r2SCAN+D3(BJ)+SOC gives 2H-VTe2 (P6_3/mmc, no. 194) a net magnetic moment μ of 0.34 μB per atom.
r2SCAN+rVV10 predicts that Ni4Mn3Cu (Fmm2, no. 42) has a net magnetic moment μ of 1.74 μB per atom.
revTPSS predicts that VRuIr2O8 (Immm, no. 71) has a net magnetic moment μ of 0.07 μB per atom.
r2SCAN+rVV10 gives CrCu2Pd (P4/mmm, no. 123) a net magnetic moment μ of 1.05 μB per atom.
PBEsol+SOC gives VPt2S6 (C2/m, no. 12) a net magnetic moment μ of 0.11 μB per atom.
DFT (LDA) gives VAu2 (Immm, no. 71) (remark: not the ground state) a net magnetic moment μ of 0.48 μB per atom.
As measured, unstrained CoPt (P4/mmm) has a net moment of 1.2 μB/atom. BEEF-vdW predicts that L10 CoPt (P4/mmm) (+2.4% uniaxial strain along [110]) has a net magnetic moment μ of 1.16 μB per atom.
DFT-HSE06 gives Cr2S3 (R-3c, no. 167) a net magnetic moment μ of 1.20 μB per atom.
r2SCAN+rVV10 gives MnCo2Pd (P4mm) (at 6 GPa) a net magnetic moment μ of 1.94 μB per atom.
DFT-HSE06 gives LiLu2RuO6 (P2_1/c, no. 14) a net magnetic moment μ of 0.30 μB per atom.
DFT-PBEsol predicts that CoMoN2 (P63mc) has a net magnetic moment μ of 0.21 μB per atom.
DFT-HSE06 predicts that Ti2Co (I4/mmm, no. 139) (at 8 GPa) has a net magnetic moment μ of 0.16 μB per atom.